## CaFe4Sb12 (Im-3)
r²SCAN results
volume per atom: 22.9 Å³/atom

## α-Sm
B3LYP results
volume per atom: 35.4 Å³/atom
measured: volume 33.12 Å³/atom (diffraction)